Computed values

At the PET-OMAD-S (machine-learned potential) level, Ti4ZnSnN2 (space group P-6m2) (+1% biaxial strain in the (0001) plane) shows an energy relative to the unstrained cell of 2.225 meV/atom and a mean in-plane stress, positive in tension of 2.590 GPa.
According to GLLB-SC, ordered Sn0.25Si0.75C (space group P3m1) has a calculated smallest direct gap of 3.507 eV.
At the GGA-PBE level, TiMo2Si2C5 (space group R3m) shows a volume of 12 Å³ per atom.
According to SevenNet-l3i5 (machine-learned potential), HfZrNbN3 (space group I4mm) has a shear modulus (Hill average) of 106.1 GPa, a Young's modulus (Hill average) of 281.4 GPa, an elastic constant C11 of 422.3 GPa, an elastic constant C12 of 255.2 GPa, an elastic constant C13 of 172.0 GPa and an elastic constant C33 of 400.7 GPa.
According to PBE+D3(BJ), ZrSnSe4 (space group P2/m) (on the lattice of ZrPtSe4) has a mean distance to the nearest neighbour of 2.655 Å and a mean distance from the Sn site to its 6 nearest neighbours of 2.692 Å.
At the r²SCAN level, Pt3PdGe2Si2 (space group Pm) (+1.6% uniaxial strain along [100]) shows a density of states within about 0.2 eV of the Fermi level of 0.239 states/eV per atom, an energy relative to the unstrained cell of 1.960 meV/atom and a uniaxial stress, positive in tension of 2.578 GPa.
According to DFT-LDA, Ag2GaVTe4 (space group I-4) (+3% uniaxial strain along [001]) has a mean transverse strain of -1.278 %.
According to GGA-PBE, Mn2PtNi5 (space group Pmmm) (+2% uniaxial strain along [100]) has a magnetic moment of 1.2 μB per atom.
At the GGA-PBEsol level, TiRuTe (space group F-43m) shows an elastic constant C44 of 58.48 GPa, a Poisson's ratio (Hill average) of 0.339, a longitudinal speed of sound in a polycrystal of 5.404 km/s, a transverse speed of sound in a polycrystal of 2.666 km/s and an elastic Debye temperature of 336.8 K.
According to GGA-PBEsol, Cr2MoN3 (space group Immm) has a magnetic moment of 0.8 μB per atom.
At the DFT-LDA level, InB7N8 (space group Cmm2) (at 8 GPa) shows a volume of 8 Å³ per atom.
According to PET-OMat-S (machine-learned potential), HfSiGe2 (space group P-4m2) has an elastic constant C11 of 74.06 GPa, an elastic constant C12 of 34.67 GPa, an elastic constant C13 of 67.86 GPa, an elastic constant C33 of 118.7 GPa and an elastic constant C44 of -3.55 GPa.
According to PET-OMat-S (machine-learned potential), ordered Ge1.5Si1.5N4 (space group Imm2) (-4.5% uniaxial strain along [100]) has a volume of 9 Å³ per atom.
At the GGA-PBEsol level, Mg2ZnO3 (space group P-3m1) (-3% uniaxial strain along [0001]) shows a volume of 9 Å³ per atom.
According to PBE+D3(BJ), NbMoS4 (space group P-6m2) has a formation energy of -1.1 eV per atom.
At the GGA-PBE level, MoGeSi (space group Cmmm) (-2.4% uniaxial strain along [001]) shows a calculated band gap of 0.0 eV.
According to GGA-PBE, LiC (space group Immm) (-2% biaxial strain in the (001) plane) has a lattice constant a of 3.556 Å, a lattice constant b of 4.734 Å, a lattice constant c of 5.407 Å, a density of 1.383 g/cm³, a mean distance to the nearest neighbour of 1.710 Å and a shortest distance from C to its first shell of neighbours of 1.255 Å. Experimentally, LiC (Immm) has a = 3.652, b = 4.831, c = 5.434 Å (diffraction, on the paper's own axes). Experimentally, unstrained LiC (orthorhombic, Immm) has a density of 1.31 g/cm³ (X-ray).
According to GGA-PBEsol, RbAgCl2 (space group P4/mmm) has a volume of 27 Å³ per atom.
According to r²SCAN, Ge4SSe2Te (space group Pm) has a calculated smallest direct gap of 0.837 eV.
According to GGA-PBE, IrNi3Si4 (space group Pmc2_1) has a density of states within about 0.4 eV of the Fermi level of 0.299 states/eV per atom.
According to GGA-PBEsol, Co3Ir (space group Pmm2) (+1% biaxial strain in the (001) plane) has a density of states within about 0.2 eV of the Fermi level of 1.126 states/eV per atom, a spin polarisation near the Fermi level of -21.21 % and a largest spin moment on one atom of 1.836 μB.
According to GGA-PBE, VNbC2 (space group P4/mmm) (on the lattice of TaNbC2) has a bulk modulus of 198 GPa.
According to r²SCAN, monoclinic HfO2 (space group P2_1/c) (+2.4% biaxial strain in the (001) plane) has an electron effective mass of 1.45 electron masses.
According to GGA-PBE, rock-salt ScSb (space group Fm-3m) (remark: without LO-TO splitting) has a highest zone-center phonon of 207 cm⁻¹.
According to GGA-PBEsol, Ta5Nb2Ru7 (space group P4/mmm) (+4.5% biaxial strain in the (001) plane) has a volume of 15 Å³ per atom.
According to PET-OMAD-S (machine-learned potential), HgZnPI (space group Pmm2) (-2% biaxial strain in the (001) plane) has an energy relative to the unstrained cell of 5.487 meV/atom and a mean in-plane stress, positive in tension of -1.609 GPa.
At the MACE-MPA-0 (machine-learned potential) level, Ca4PSbO (space group Amm2) (Amm2 order with 67% unlike pairs) shows a bulk modulus of 50 GPa.
At the GGA-PBEsol level, CaMg14Nb (space group P-6m2) (+1.6% biaxial strain in the (0001) plane, other dimensions held) shows a mean distance to the nearest neighbour of 3.077 Å, a shortest distance from Ca to its first shell of neighbours of 3.261 Å and a longest distance from Ca to its first shell of neighbours of 3.262 Å.
At the DFT-LDA level, La4NiOS6 (space group P6_3mc) (remark: doubtful: it includes the strain energy of another functional's geometry) shows a formation energy of -2.2 eV per atom.
According to PET-MAD-S 1.6+D3(BJ) (machine-learned potential), Ga4P2AsSb (space group I-4) (-0.8% biaxial strain in the (110) plane) has a volume of 22 Å³ per atom.
According to SevenNet-0 (machine-learned potential), Mg3P2 (space group P-3m1) has a bulk modulus of 67 GPa.
According to GGA-PBEsol, Sr2HfZrO6 (space group P4/mmm) has a bulk modulus of 170 GPa.